DFT results

With GGA-PBE, we obtain for scandium ruthenium carbide (Sc3RuC4) in Immm, no. 71 a volume per atom of 12 Å^3/atom. When Sc3RuC4 (Immm) is measured, the volume is 11.51 Å³/atom (293 K, diffraction).